Simulation summary

rhombohedral AuIn₄Sb (R-3m)
functional: PET-OMat-S (machine-learned potential)
G_VRH: 6.33 GPa
Young's modulus (Voigt–Reuss–Hill average): 18.04 GPa
elastic constant C11: 49.82 GPa
elastic constant C12: 34.03 GPa
elastic constant C13: 34.01 GPa
elastic constant C33: 52.75 GPa

hexagonal NbMoC₂ (P6₃/mmc)
functional: PET-OMat-S (machine-learned potential)
G_VRH: 165.2 GPa
Young's modulus (Voigt–Reuss–Hill average): 420.9 GPa
elastic constant C11: 503.0 GPa
elastic constant C12: 191.1 GPa
elastic constant C13: 182.4 GPa
elastic constant C33: 701.0 GPa

orthorhombic MgGeSbAs (I2₁2₁2₁), (1,1) superlattice
functional: PET-MAD-S 1.6 (machine-learned potential)
G_VRH: 22.99 GPa
Young's modulus (Voigt–Reuss–Hill average): 59.52 GPa
highest zone-center phonon frequency of the computed cell: 280.2 cm⁻¹
polycrystalline Poisson's ratio ν (Hill average): 0.295
speed of sound (longitudinal, polycrystalline): 4.251 km/s
aggregate shear-wave velocity VS: 2.293 km/s

tetragonal ZrSnS₄ (I-4)
functional: DFT-PBEsol
G_VRH: 5.75 GPa
Young's modulus (Voigt–Reuss–Hill average): 14.58 GPa
elastic constant C11: 15.42 GPa
elastic constant C12: 3.40 GPa
elastic constant C13: 13.48 GPa
elastic constant C33: 27.39 GPa

orthorhombic LaCuInGa₂ (Imm2)
functional: PET-MAD-S 1.6 (machine-learned potential)
G_VRH: 36.33 GPa
Young's modulus (Voigt–Reuss–Hill average): 92.56 GPa
polycrystalline Poisson's ratio ν (Hill average): 0.274
speed of sound (longitudinal, polycrystalline): 3.977 km/s
aggregate shear-wave velocity VS: 2.219 km/s
θD^el: 268.5 K

orthorhombic Ta₅V₅Ru₂ (Pmma), (2,2) superlattice
functional: PET-MAD-S 1.6 (machine-learned potential)
G_VRH: 79.29 GPa
Young's modulus (Voigt–Reuss–Hill average): 207.3 GPa
polycrystalline Poisson's ratio ν (Hill average): 0.307
speed of sound (longitudinal, polycrystalline): 4.814 km/s
aggregate shear-wave velocity VS: 2.538 km/s
θD^el: 340.2 K

tiemannite (HgSe)
functional: DFT (LDA)
G_VRH: 14.86 GPa
Young's modulus (Voigt–Reuss–Hill average): 41.06 GPa
elastic constant C11: 67.84 GPa
elastic constant C12: 52.42 GPa
elastic constant C44: 23.03 GPa
polycrystalline Poisson's ratio ν (Hill average): 0.381
measured: shear modulus 14.8 GPa (isotropic average of measured elastic constants), C11 61 GPa (300 K), C12 46.4 GPa (ultrasonic), C44 22.01 GPa (300 K, 10 MHz ultrasonic pulse-echo), Poisson's ratio 0.361 (isotropic average of measured elastic constants)

Co2Cu (I4/mmm)
functional: EAM (force field)
G_VRH: 61.56 GPa
Young's modulus (Voigt–Reuss–Hill average): 162.9 GPa
elastic constant C11: 266.5 GPa
elastic constant C12: 66.96 GPa
elastic constant C13: 130.7 GPa
elastic constant C33: 195.8 GPa

monoclinic Rb₂Al₂BiAsH₂ (Pm), (1,1) superlattice
functional: PET-MAD-S 1.6+D3(BJ) (machine-learned potential)
G_VRH: 19.57 GPa
Young's modulus (Voigt–Reuss–Hill average): 48.56 GPa
polycrystalline Poisson's ratio ν (Hill average): 0.241
speed of sound (longitudinal, polycrystalline): 3.712 km/s
aggregate shear-wave velocity VS: 2.169 km/s
θD^el: 243.3 K

tetragonal In₂Ga₂P₂AsSb (P-4), (2,2) superlattice
functional: SevenNet-0 (machine-learned potential)
G_VRH: 19.67 GPa
Young's modulus (Voigt–Reuss–Hill average): 52.17 GPa
polycrystalline Poisson's ratio ν (Hill average): 0.326
empirically predicted hardness HV: 2.970 GPa
speed of sound (longitudinal, polycrystalline): 3.920 km/s
aggregate shear-wave velocity VS: 1.992 km/s

Pd4Ag2ZnHg (Pmma), 2 + 2 superlattice
functional: MACE-MPA-0 (machine-learned potential)
G_VRH: 33.55 GPa
Young's modulus (Voigt–Reuss–Hill average): 91.78 GPa
polycrystalline Poisson's ratio ν (Hill average): 0.368
speed of sound (longitudinal, polycrystalline): 3.756 km/s
aggregate shear-wave velocity VS: 1.718 km/s
θD^el: 226.1 K

monoclinic La₂NiPtCu₄ (Pm), (1,1) superlattice
functional: PET-OMat-S (machine-learned potential)
G_VRH: 27.32 GPa
Young's modulus (Voigt–Reuss–Hill average): 73.75 GPa
polycrystalline Poisson's ratio ν (Hill average): 0.350
speed of sound (longitudinal, polycrystalline): 3.711 km/s
aggregate shear-wave velocity VS: 1.784 km/s
θD^el: 223.8 K

orthorhombic Mn₁₀FeCo (Cmmm), (1,1) superlattice
functional: MEAM (force field)
G_VRH: 42.30 GPa
Young's modulus (Voigt–Reuss–Hill average): 115.6 GPa
polycrystalline Poisson's ratio ν (Hill average): 0.366
speed of sound (longitudinal, polycrystalline): 5.168 km/s
aggregate shear-wave velocity VS: 2.373 km/s
θD^el: 345.5 K

tetragonal MoCoIr₂ (P4/mmm)
functional: MACE-MPA-0 (machine-learned potential)
G_VRH: 187.2 GPa
Young's modulus (Voigt–Reuss–Hill average): 469.6 GPa
elastic constant C11: 525.6 GPa
elastic constant C12: 223.3 GPa
elastic constant C13: 216.4 GPa
elastic constant C33: 507.7 GPa

monoclinic Ag₂InGaO₄ (P2/m), (1,1) superlattice
functional: SevenNet-l3i5 (machine-learned potential)
G_VRH: 33.02 GPa
Young's modulus (Voigt–Reuss–Hill average): 90.59 GPa
polycrystalline Poisson's ratio ν (Hill average): 0.372
speed of sound (longitudinal, polycrystalline): 4.846 km/s
aggregate shear-wave velocity VS: 2.188 km/s
θD^el: 305.0 K

tetragonal ordered Si₀.₅Sn₀.₂₅Ge₀.₂₅ (P-4m2), (1,1) superlattice
functional: DFT-r2SCAN
G_VRH: 50.94 GPa
Young's modulus (Voigt–Reuss–Hill average): 123.8 GPa
polycrystalline Poisson's ratio ν (Hill average): 0.215
empirically predicted hardness HV: 7.692 GPa
speed of sound (longitudinal, polycrystalline): 5.747 km/s
aggregate shear-wave velocity VS: 3.461 km/s

hexagonal Mn₃Co (P-6m2)
functional: MEAM (force field)
G_VRH: 44.63 GPa
Young's modulus (Voigt–Reuss–Hill average): 122.0 GPa
elastic constant C11: 225.7 GPa
elastic constant C12: 126.3 GPa
elastic constant C13: 109.7 GPa
elastic constant C33: 233.9 GPa

hexagonal DyH₃ (P6₃/mmc)
functional: MACE-MPA-0 (machine-learned potential)
G_VRH: 67.40 GPa
Young's modulus (Voigt–Reuss–Hill average): 163.9 GPa
elastic constant C11: 230.8 GPa
elastic constant C12: 68.05 GPa
elastic constant C13: 20.87 GPa
elastic constant C33: 196.0 GPa

trigonal Sr₂VO₃ (P-3m1)
functional: MACE-MPA-0 (machine-learned potential)
remark: not the ground state
G_VRH: 70.01 GPa
Young's modulus (Voigt–Reuss–Hill average): 172.9 GPa
elastic constant C11: 192.9 GPa
elastic constant C12: 66.40 GPa
elastic constant C13: 65.04 GPa
elastic constant C33: 200.5 GPa

rhombohedral Hf₄IrNi₂Zn (R-3m)
functional: MACE-MPA-0 (machine-learned potential)
G_VRH: 36.42 GPa
Young's modulus (Voigt–Reuss–Hill average): 100.8 GPa
elastic constant C11: 220.8 GPa
elastic constant C12: 126.6 GPa
elastic constant C13: 111.5 GPa
elastic constant C33: 175.2 GPa

orthorhombic Pd₂NiPtSi₂ (Pmm2), (3,3) superlattice
functional: MACE-MPA-0 (machine-learned potential)
G_VRH: 41.00 GPa
Young's modulus (Voigt–Reuss–Hill average): 114.2 GPa
polycrystalline Poisson's ratio ν (Hill average): 0.392
speed of sound (longitudinal, polycrystalline): 4.744 km/s
aggregate shear-wave velocity VS: 1.997 km/s
θD^el: 278.5 K

trigonal ordered In₀.₅Ga₀.₅P (P3m1), (1,1) superlattice
functional: MACE-MPA-0+D3(BJ) (machine-learned potential)
G_VRH: 32.73 GPa
Young's modulus (Voigt–Reuss–Hill average): 85.65 GPa
polycrystalline Poisson's ratio ν (Hill average): 0.308
empirically predicted hardness HV: 4.943 GPa
speed of sound (longitudinal, polycrystalline): 5.163 km/s
aggregate shear-wave velocity VS: 2.718 km/s

LaMnGa (P4/nmm)
functional: SevenNet-l3i5 (machine-learned potential)
G_VRH: 13.01 GPa
Young's modulus (Voigt–Reuss–Hill average): 35.45 GPa
elastic constant C11: 58.86 GPa
elastic constant C12: 23.02 GPa
elastic constant C13: 46.06 GPa
elastic constant C33: 69.50 GPa

Zn4TeSSe2 (I-4), 1 + 1 superlattice
functional: Stillinger-Weber (force field)
G_VRH: 33.28 GPa
Young's modulus (Voigt–Reuss–Hill average): 87.11 GPa
highest zone-center phonon frequency of the computed cell: 415.4 cm⁻¹
polycrystalline Poisson's ratio ν (Hill average): 0.309
speed of sound (longitudinal, polycrystalline): 4.853 km/s
aggregate shear-wave velocity VS: 2.553 km/s

LaYCd6 (P4/mmm), 1 + 1 superlattice
functional: PET-OMAD-S (machine-learned potential)
G_VRH: 15.31 GPa
Young's modulus (Voigt–Reuss–Hill average): 42.07 GPa
polycrystalline Poisson's ratio ν (Hill average): 0.374
speed of sound (longitudinal, polycrystalline): 3.076 km/s
aggregate shear-wave velocity VS: 1.380 km/s
θD^el: 162.2 K

Ir2TeSeF2 (P3m1), 1 + 1 superlattice
functional: PET-MAD-S 1.6+D3(BJ) (machine-learned potential)
G_VRH: 25.86 GPa
Young's modulus (Voigt–Reuss–Hill average): 67.24 GPa
elastic constant C11: 158.7 GPa
elastic constant C12: 68.97 GPa
elastic constant C13: 37.53 GPa
elastic constant C33: 40.32 GPa

tetragonal NbFeNi₂ (P4/mmm)
functional: PET-OMat-S (machine-learned potential)
G_VRH: 96.65 GPa
Young's modulus (Voigt–Reuss–Hill average): 242.8 GPa
elastic constant C11: 229.5 GPa
elastic constant C12: 112.0 GPa
elastic constant C13: 132.0 GPa
elastic constant C33: 302.4 GPa

tetragonal Zr₂Cu₂SnSiP₂ (P-4m2)
functional: PET-MAD-S 1.6 (machine-learned potential)
G_VRH: 74.66 GPa
Young's modulus (Voigt–Reuss–Hill average): 186.9 GPa
elastic constant C11: 232.7 GPa
elastic constant C12: 89.59 GPa
elastic constant C13: 76.99 GPa
elastic constant C33: 186.3 GPa

tetragonal ZrSnSe₄ (I-4)
functional: DFT-PBEsol
G_VRH: 6.40 GPa
Young's modulus (Voigt–Reuss–Hill average): 16.61 GPa
elastic constant C11: 18.17 GPa
elastic constant C12: 7.13 GPa
elastic constant C13: 14.44 GPa
elastic constant C33: 26.84 GPa

orthorhombic AgInSe₂ (Pmn2₁)
functional: PET-OMat-S (machine-learned potential)
G_VRH: 12.25 GPa
Young's modulus (Voigt–Reuss–Hill average): 33.40 GPa
polycrystalline Poisson's ratio ν (Hill average): 0.363
speed of sound (longitudinal, polycrystalline): 3.253 km/s
aggregate shear-wave velocity VS: 1.508 km/s
θD^el: 164.0 K
measured: AgInSe2 (chalcopyrite, I-42d): Debye temperature 138 K (single crystal); AgInSe2 (tetragonal chalcopyrite, I-42d): longitudinal speed of sound 3.296 km/s (ceramic, ultrasonic resonance interference), transverse speed of sound 1.515 km/s (ceramic, ultrasonic resonance interference)

orthorhombic V₁₀PtRh (Pmmm), (1,1) superlattice
functional: PET-OMat-S (machine-learned potential)
G_VRH: 71.96 GPa
Young's modulus (Voigt–Reuss–Hill average): 192.7 GPa
polycrystalline Poisson's ratio ν (Hill average): 0.339
speed of sound (longitudinal, polycrystalline): 5.979 km/s
aggregate shear-wave velocity VS: 2.954 km/s
θD^el: 414.1 K

orthorhombic CoCu₂ (Cmcm)
functional: EAM (force field)
G_VRH: 55.63 GPa
Young's modulus (Voigt–Reuss–Hill average): 145.8 GPa
highest zone-center phonon frequency of the computed cell: 283.9 cm⁻¹
polycrystalline Poisson's ratio ν (Hill average): 0.310
speed of sound (longitudinal, polycrystalline): 4.787 km/s
aggregate shear-wave velocity VS: 2.511 km/s